Task: estimate the DFT-r2SCAN result for C15 HfFe2.
Answer: site magnetic moment (max.) 2.46 μB, spontaneous magnetization 0.99 T, unsigned degree of spin polarisation at EF 5 % and ferromagnetic stabilization energy relative to the lowest competing magnetic order 174 meV per magnetic atom
Measurements on it find a saturation moment per atom of 1.12 μB (4.2 K, saturation magnetization).

Task: estimate the DFT-r2SCAN result for UNi2Si3 (I4/mmm).
Answer: site magnetic moment (max.) 1.97 μB, spontaneous magnetization 0.00 T, unsigned degree of spin polarisation at EF 0.0 % and ferromagnetic stabilization energy relative to the lowest competing magnetic order -63 meV per magnetic atom

Task: estimate the r2SCAN+U+rVV10 result for AgMnF4 (P-1, triclinic) (remark: the magnetic order is undecided).
Answer: site magnetic moment (max.) 3.28 μB, spontaneous magnetization 0.63 T and ferromagnetic stabilization energy relative to the lowest competing magnetic order 0.0 meV per magnetic atom

Task: estimate the DFT-r2SCAN result for K2Fe2F13 (P-1, triclinic).
Answer: site magnetic moment (max.) 2.29 μB, spontaneous magnetization 0.00 T and ferromagnetic stabilization energy relative to the lowest competing magnetic order -19 meV per magnetic atom